Simulation summary

optPBE-vdW predicts that Co6Ge2Si (P-62m) has a magnetic moment of 0.60 Bohr magnetons per atom.
DFT (r2SCAN) gives Cd substituting for Cu in Li5CuO4 (C2/m) (1 in 7) a net spin magnetic moment per cell of 1 Bohr magnetons and a largest on-site spin moment of 0.191 Bohr magnetons.
DFT (PBEsol) gives a cobalt-for-iridium substitution (site 2 of 2) in VCrIr6 (P-6m2, hexagonal) (on 1 of 18 sublattice sites) an energy of substitution of 0.37 eV.
DFT (PBEsol) gives the CrCoP (010) surface (Pnma, orthorhombic) (3.5 Å thick) a magnetic moment of 0.86 Bohr magnetons per atom.
hybrid DFT (HSE06) predicts that a slab model of the (10-10) surface of Zr3Mn3Ge2Si (roughly 11 angstroms thick, using the ordered phase's crystallographic axes, outermost germanium atoms replaced by tin) (remark: doubtful) has a vacuum work function of 3.87 eV.
TPSS gives MoMnFeAl (F-43m, cubic) an average DOS within approximately ±0.4 eV of the Fermi level of 0.596 states/eV per atom.
DFT (r2SCAN) gives Mg3FeAl9Si5 (P31m) an average DOS within approximately ±0.4 eV of the Fermi level of 0.215 states/eV per atom.
PBEsol+DMFT gives a magnesium-for-zinc substitution in Ca3ZnMnO6 (R-3c, rhombohedral) (on 1 of 4 sublattice sites) (remark: not the ground state) a maximum long-time d-shell magnetic moment in the paramagnetic phase of 2.945 Bohr magnetons and a largest instantaneous d-shell magnetic moment of 3.149 Bohr magnetons.
DFT (PBEsol) predicts that a phosphorus-for-germanium substitution (site 1 of 9) in Ge9Si5 (Imm2, orthorhombic) (on 1 of 18 sublattice sites) has a lattice constant a of 3.965 Å, a unit cell dimension b of 3.950 Å, a lattice parameter c of 38.74 Å, an average distance from the dopant site to its 4 nearest neighbors of 2.374 Å and a ΔV/V (per-atom volumes) of -0.834 %.
DFT (PBEsol) gives Cr2Pd3Pt5 (Pm, monoclinic) (remark: not the ground state) a ΔH_mix relative to CrPd4 (I4/m) and CrPt4 (I4/m) of -11.39 meV per atom, a Voigt-Reuss-Hill Poisson ratio ν_VRH of 0.291, a longitudinal sound speed in the polycrystalline material of 4.308 km s⁻¹, a polycrystalline transverse sound velocity of 2.338 km s⁻¹ and an elastic Debye temperature θ_D of 319.5 K.
hybrid DFT (HSE06) predicts that Sn6S2SeTe3 (C2/m, monoclinic) (remark: doubtful: it includes the strain energy of another functional's geometry) has a heat of formation of -0.30 eV/atom.
When UPb3 (Pm-3m) is measured, the band gap is 0 eV (a metal, no gap). HISS predicts that AuCu3-type UPb3 (Pm-3m, cubic) (remark: not the ground state) has a calculated band gap of 0.00 eV.
hybrid DFT (HSE06) predicts that a neutral O vacancy (3-fold site) in Li2SO4 (Cmcm) (42-atom cell) has a maximum host-atom displacement Δr_max of 0.242 Å.
DFT (LDA) predicts that the Hf4AlP (100) surface (I422, tetragonal) (16.3 Å thick) (remark: doubtful: it includes the strain energy of another functional's geometry) has a surface energy γ of 2.68 J/m2.
r2SCAN+D3(BJ)-ATM+SOC gives the Ga2AlN3 (110) surface (C222_1, orthorhombic) (12.7 Å thick) an ionization energy of 5.90 eV.
hybrid DFT (HSE06) predicts that Cs4Cu2SbBi (Amm2, orthorhombic) has a calculated width of the largest electronic gap close to E_F of 1.565 eV and a calculated HOMO-LUMO energy gap ΔE_HL of 1.565 eV.
DFT (LDA) gives a neutral zinc-site vacancy (site 2 of 2) in CdZn2Te3 (C222_1, orthorhombic) (24-atom supercell) a calculated width of the largest electronic gap close to E_F of 0.890 eV and a calculated HOMO-LUMO energy gap ΔE_HL of 0.000 eV.
DFT (r2SCAN) gives a neutral Y-on-Ag antisite in Sr2YAgSe4 (P2/m) (32-atom cell) a calculated width of the largest electronic gap close to E_F of 1.218 eV and a calculated HOMO-LUMO energy gap ΔE_HL of 0.000 eV.
TASK gives a neutral gallium-site vacancy in In3Ga2P2Sb3 (C2, monoclinic) (30-atom supercell) a calculated width of the largest electronic gap close to E_F of 0.815 eV and a calculated HOMO-LUMO energy gap ΔE_HL of 0.000 eV.
DFT (r2SCAN) gives a chromium-for-vanadium substitution (8-fold site) in V5BGe3 (P6_3/mcm, hexagonal) (on 1 of 20 sublattice sites) an energy of substitution of 1.03 eV.
DFT (PBEsol) gives the CuPtSb (110) surface (F-43m, cubic) (10.7 Å thick) an average DOS within approximately ±0.2 eV of the Fermi level of 0.560 states/eV per atom.
MACE-MPA-0 (machine-learned potential) predicts that a neutral Ga vacancy in SrZnGa (Imm2) (24-atom cell, from the pure elements) has a defect formation energy of 1.41 eV.
r2SCAN+D3(BJ) gives an atomically thin sheet of Hf3Zr2S4Se6 (Cm, monoclinic) (1-layer slab) a heat of formation of -1.61 eV/atom.
hybrid DFT (HSE06) gives Cu substituting for Zn (site 4 of 4) in Hg3Zn4Te7 (Cm) (1 in 12) (remark: doubtful: it includes the strain energy of another functional's geometry) an energy of substitution of 1.27 eV.
DFT (r2SCAN) predicts that a nickel-for-silicon substitution in BaCo2Si2 (I4/mmm, tetragonal) (on 1 of 10 sublattice sites) has an average DOS within approximately ±0.4 eV of the Fermi level of 0.734 states/eV per atom.
DFT (r2SCAN) predicts that Hf6InN (R-3) has a volume per atom of 19.6 Å3/atom.
hybrid DFT (HSE06) predicts that the In5AsSb4 (010) surface (Cm, monoclinic) (9.1 Å thick) has a calculated band gap of 1.36 eV.
DFT (r2SCAN) gives Cu substituting for Ni in Pt2NiZn (P4/mmm) (1 in 8) an average DOS within approximately ±0.4 eV of the Fermi level of 0.624 states/eV per atom, a spin polarisation near the Fermi level of -39.87 %, a net spin magnetic moment per cell of 8.75 Bohr magnetons and a largest on-site spin moment of 0.952 Bohr magnetons.
DFT (LDA) predicts that an yttrium-for-molybdenum substitution in α-molybdenum diboride (P6/mmm, hexagonal) (on 1 of 8 sublattice sites) (remark: doubtful: it includes the strain energy of another functional's geometry) has an energy of substitution of -1.33 eV.
r2SCAN+D3(BJ) gives an atomically thin sheet of NiTe (nickel monotelluride) (R3m, rhombohedral) (3 ML) a vacuum work function of 4.73 eV.
DFT (PBEsol) predicts that W8Ge2GaSi13 (Imm2, orthorhombic) (two solute atoms far from each other) has an average DOS within approximately ±0.4 eV of the Fermi level of 0.203 states/eV per atom.
DFT (r2SCAN) predicts that the SrRh2B2 (010) surface (Fddd, orthorhombic) (9.3 Å thick) has a vacuum work function of 3.80 eV.